## CaHg2Se2S (Cmc21)
r2SCAN+rVV10 results
cell volume per atom: 24.9 Å3/atom

## MoSb14O24 (P1)
HSE06 results
cell volume per atom: 19.5 Å3/atom

## tetrasodium silicate (P-1)
HSE06 results
cell volume per atom: 12.8 Å3/atom
lab value: volume = 12.71 Å³/atom (diffraction)

## SrMg2Ga2N4 (Cm)
r2SCAN results
cell volume per atom: 12.8 Å3/atom